First-principles data

Crystal; Symmetry; Case; Functional; Computed band gap [eV]; measured
CuRhTi6 (100); #139; film thickness 8.5 Å; HISS; 0.00; -
Mo10WTiTa4; #65; -; AM05; 0.00; -
Sn6Te5; #12; -; r²SCAN; 0.00; -
Pd2SrGe2 (100); #139; film thickness 8.7 Å; optB88-vdW; 0.00; bulk Pd2SrGe2 (I4/mmm): band gap 0 eV (a metal, no gap)